Computed values

In2Ga2P3As [Pm]; DFT-PBEsol; computed E_g 0.23 eV
Nb3Mo3C4 [P4mm], biaxial ε_∥ = -1.6%, (001) plane; DFT-PBEsol; computed E_g 0.00 eV
rock-salt CaSe [Fm-3m], +3.38% shear strain between [001] and [110]; WC; computed E_g 1.79 eV [measured: unstrained CaSe (NaCl type, Fm-3m): band gap 3.85 eV (single crystal, 2 K, indirect, X conduction band to Γ valence band)]
rock-salt CsCl [Fm-3m], at 2 gigapascals; GW (G₀W₀@PBE); computed E_g 7.61 eV [measured: CsCl (CsCl type, Pm-3m) at ambient pressure: band gap 8.3 eV (mostly low-temperature values)]
PbAl2SnO6 [P-3m1]; LAK; computed E_g 0.00 eV
ScYN2 [P3m1], at the lattice parameters of ScInN2; hybrid DFT (HSE06); computed E_g 3.93 eV
SrBiFeMnO6 [R3], -4.5% uniaxial strain parallel to [0001]; DFT-PBE; computed E_g 0.15 eV
Pt3PdSi4 [Pm], +1.5% uniaxial strain parallel to [100]; RPBE+SOC; computed E_g 0.00 eV
WS2 [P6_3/mmc], +2.4% (0001) biaxial strain, out-of-plane dimension fixed; GW (G₀W₀@PBE); computed E_g 1.26 eV [measured: unstrained WS2 (2H, P63/mmc): band gap 1.4 eV (bulk, indirect)]
InGaO3 [C2/m]; HSE06@PBE; computed E_g 3.10 eV [measured: band gap 3.3 eV (β-Ga2O3 type, approximate)]
columbite-type SnO2, biaxial ε_∥ = -2%, (010) plane; DFT (r2SCAN); computed E_g 2.21 eV [measured: SnO2 (Pbcn): band gap 3.74 eV (film, optical transmission)]
BiBa2NbO6 [P4/mmm]; HSE03; computed E_g 0.00 eV [measured: BiBa2NbO6 (double perovskite, R-3): band gap 2.8 eV (film, 300 K, UV-vis-NIR absorption)]
Mg2LaTe3F [P-6m2], biaxial ε_∥ = +0.8%, (0001) plane; PBE0@PBE; computed E_g 3.29 eV
TiBiSc2O6 [R32]; DFT (r2SCAN); computed E_g 0.00 eV
W7Cr [C2/m]; WC; computed E_g 0.00 eV
Ir5NiGe3Si3 [Imm2], at the lattice parameters of Co5NiGe3Si3; WC; computed E_g 0.00 eV
Ni2GaSb [Pmn21], +2.4% uniaxial strain along [001]; DFT-PBEsol; computed E_g 0.00 eV
HfSnS4 [Cmmm], -0.75% uniaxial strain along [100]; rev-vdW-DF2; computed E_g 0.00 eV
InNbO2S2 [P21], +1.6% biaxial strain in the (001) plane; DFT-PBEsol; computed E_g 1.51 eV
α-B; hybrid DFT (HSE06); computed E_g 2.11 eV [measured: B (phase not stated): band gap 1.55 eV (298 K)]
Ba2TiZrO6 [P4/mmm], at the lattice parameters of Pb2TiZrO6; r²SCANh; computed E_g 3.57 eV [measured: unstrained Ba2TiZrO6 (alloy, Pm-3m): band gap 3.3 eV (diffuse reflectance)]
Pd2CoNi [P3m1], on the lattice of Fe2CoNi; AM05; computed E_g 0.00 eV
Ca6ZrO8 [Fm-3m]; HSE06@PBE; computed E_g 6.04 eV
PbF2 [Fm-3m]; HSE06+SOC; computed E_g 5.36 eV [measured: band gap 5.0 eV (cubic)]
Cd5SSe4 [Immm]; DFT-PBEsol; computed E_g 0.00 eV
Ru2RhNi [P2/m], at 5 gigapascals; DFT-PBE; computed E_g 0.00 eV
Sn4S2TeSe [Pm], at 6 gigapascals; MS2; computed E_g 0.00 eV
Sn3Si2 [Cm]; WC (remark: doubtful: the gap is so narrow that the bands may be crossed or inverted); computed E_g 0.02 eV
In5GaN6 [P3m1], -2% uniaxial strain parallel to [11-20]; DFT-PBEsol; computed E_g 0.00 eV
MgSiP2 [P3m1]; DFT-PBE; computed E_g 0.00 eV [measured: MgSiP2 (chalcopyrite, I-42d): band gap 2.34 eV (UV-vis-NIR transmittance)]
Hg2PbP2 [P-4m2], at 1.5 gigapascals; PBE+D3(BJ); computed E_g 0.00 eV
MgZn2O3 [Cm], biaxial ε_∥ = -1.2%, (100) plane; DFT-PBEsol; computed E_g 1.49 eV [measured: MgZn2O3 (alloy, P63mc): band gap 3.99 eV (film, optical transmission)]